Computed values

At the WC level, GaAlSb₂ (space group #156) shows a stiffness matrix element C44 of 23.50 GPa, a Poisson's ratio (Hill) of 0.267, an empirically estimated Vickers hardness of 4.405 GPa, an isotropic aggregate VP of 4.367 km/s, a transverse wave speed cT in a polycrystalline solid of 2.464 km/s and an elastic Debye temperature θD of 264.4 K. As measured, Al0.5Ga0.5Sb (alloy, F-43m) has a Knoop hardness of 335 kgf/mm², or 3.29 GPa (polycrystal).
At the MACE-MPA-0 (machine-learned potential) level, MnFe₅Ni₆ (space group #123) shows a stiffness matrix element C44 of 117.2 GPa, a Poisson's ratio (Hill) of 0.278, an isotropic aggregate VP of 5.741 km/s, a transverse wave speed cT in a polycrystalline solid of 3.186 km/s and an elastic Debye temperature θD of 469.0 K.
At the PET-MAD-S 1.6 (machine-learned potential) level, In₄PAs₂Sb (space group #156) shows a stiffness matrix element C44 of 21.22 GPa, a Poisson's ratio (Hill) of 0.301, an empirically estimated Vickers hardness of 3.768 GPa, an isotropic aggregate VP of 4.028 km/s, a transverse wave speed cT in a polycrystalline solid of 2.147 km/s and an elastic Debye temperature θD of 231.9 K.
At the MACE-MPA-0 (machine-learned potential) level, AgAlSSe (space group #160) shows a stiffness matrix element C44 of 8.88 GPa, a Poisson's ratio (Hill) of 0.395, an isotropic aggregate VP of 3.758 km/s, a transverse wave speed cT in a polycrystalline solid of 1.567 km/s and an elastic Debye temperature θD of 182.4 K.
According to PET-OMat-S (machine-learned potential), V₂CoIrSi₈ (space group #160) has a stiffness matrix element C44 of 106.2 GPa.
According to PET-OMAD-S (machine-learned potential), LiPt6Zn (space group P4/mmm) has a stiffness matrix element C44 of 110.0 GPa.
At the EAM (force field) level, Fe₆AgNi (space group #187) shows a stiffness matrix element C44 of 30.56 GPa, a Poisson's ratio (Hill) of 0.353, an isotropic aggregate VP of 4.430 km/s, a transverse wave speed cT in a polycrystalline solid of 2.112 km/s and an elastic Debye temperature θD of 303.1 K.
According to PET-OMat-S (machine-learned potential), Hf2TiC3 (space group I4/mmm) has a stiffness matrix element C44 of 151.4 GPa.
At the MACE-MPA-0 (machine-learned potential) level, HfMo₂SnO₈ (space group #115) shows a stiffness matrix element C44 of 33.53 GPa.
According to SevenNet-l3i5 (machine-learned potential), CdZnSi2O6 (space group R3) has a stiffness matrix element C44 of 29.33 GPa, a Poisson's ratio (Hill) of 0.289, an isotropic aggregate VP of 6.128 km/s, a transverse wave speed cT in a polycrystalline solid of 3.337 km/s and an elastic Debye temperature θD of 504.6 K.
At the rev-vdW-DF2 level, GePbC₂ (space group #187) (remark: doubtful) shows a stiffness matrix element C44 of 11.20 GPa and a Poisson's ratio (Hill) of 0.272.
According to DFT-PBE, fcc metallic silver has a stiffness matrix element C44 of 42.12 GPa. Experiment gives it a C44 of 46.1 GPa.